DFT results

## Zn2SSe [P3m1], -1% uniaxial strain along [11-20]
DFT-PBE results
lattice constant a: 3.950 Å
lattice constant c: 6.495 Å
density: 4.607 g/cm³
mean distance to the nearest neighbour: 2.388 Å
shortest distance from Zn to its first shell of neighbours: 2.359 Å
longest distance from Zn to its first shell of neighbours: 2.488 Å

## Mn3 O15 Sr5 V2 [P1, #1]
PBE+U results
lattice constant a: 5.557 Å
lattice constant b: 5.600 Å
lattice constant c: 12.25 Å

## Mo1 N2 Nb1 [R$\bar{3}$m, #166]
DFT-PBE results
lattice constant a: 3.125 Å
lattice constant c: 14.89 Å
density: 8.580 g/cm³
mean distance to the nearest neighbour: 2.189 Å

## SrCaFeNbO6 [F-43m]
DFT-PBE results
lattice constant a: 7.857 Å
density: 5.101 g/cm³
mean distance to the nearest neighbour: 2.117 Å

## Al1 Ga2 P4 Tl1 [Cm, #8], pressurized to 1.5 GPa
DFT-PBEsol results
lattice constant a: 13.03 Å
lattice constant b: 3.920 Å
lattice constant c: 6.778 Å
density: 4.817 g/cm³
mean distance to the nearest neighbour: 2.365 Å
mean distance from the Tl site to its 4 nearest neighbours: 2.535 Å

## Li7Sn2 [Cmmm], +1.5% uniaxial strain along [010]
DFT (r2SCAN) results
lattice constant a: 9.714 Å
lattice constant b: 13.97 Å
lattice constant c: 4.707 Å
density: 2.974 g/cm³
mean distance to the nearest neighbour: 2.743 Å
shortest distance from Sn to its first shell of neighbours: 2.824 Å
experimental value: Li7Sn2 (Cmmm): a = 9.8, b = 13.8, c = 4.75 Å (diffraction, on the paper's own axes); unstrained Li7Sn2 (orthorhombic, Cmmm): density 2.99 g/cm³ (directly measured density)

## LiNiBO3 [Cc]
PBE+U results
lattice constant a: 5.270 Å
lattice constant b: 8.763 Å
lattice constant c: 9.979 Å
β of the conventional cell: 91.70 °

## S1 Se3 Sn1 Ti1, isolated sheet, +3% uniaxial strain along the shortest lattice vector
DFT (r2SCAN) results
lattice constant a: 3.757 Å
lattice constant b: 6.411 Å
mean distance to the nearest neighbour: 2.544 Å
height between the outermost atoms: 3.091 Å
shortest distance from S to its first shell of neighbours: 2.379 Å
longest distance from S to its first shell of neighbours: 2.625 Å

## Ba1 O1 Pb1 S1 [R3m, #160], uniaxial [0001] strain of +1%
DFT-PBE results
lattice constant a: 4.108 Å
lattice constant c: 20.67 Å
density: 6.472 g/cm³
mean distance to the nearest neighbour: 2.767 Å
shortest distance from Pb to its first shell of neighbours: 2.879 Å
longest distance from Pb to its first shell of neighbours: 2.966 Å

## Al7 N8 Y1 [P4/mmm, #123]
DFT-PBEsol results
lattice constant a: 3.013 Å
lattice constant c: 16.40 Å
density: 4.347 g/cm³
mean distance to the nearest neighbour: 1.975 Å

## O6 Pb1 Sr1 Ti2 [I$\bar{4}$2m, #121], under biaxial strain of +1.5% in the (001) plane
DFT-PBEsol results
lattice constant a: 5.600 Å
lattice constant c: 7.753 Å
density: 6.645 g/cm³
mean distance to the nearest neighbour: 2.110 Å
shortest distance from O to its first shell of neighbours: 1.938 Å
longest distance from O to its first shell of neighbours: 1.982 Å

## indium(III) fluoride [P$\bar{3}$m1, #164], pressurized to 12 GPa
DFT-PBEsol results
lattice constant a: 3.649 Å
lattice constant c: 4.057 Å
density: 6.099 g/cm³
mean distance to the nearest neighbour: 2.108 Å
mean distance from the In site to its 8 nearest neighbours: 2.147 Å
experimental value: InF3 (hexagonal, R-3c) at ambient pressure: density 4.39 g/cm³ (298 K)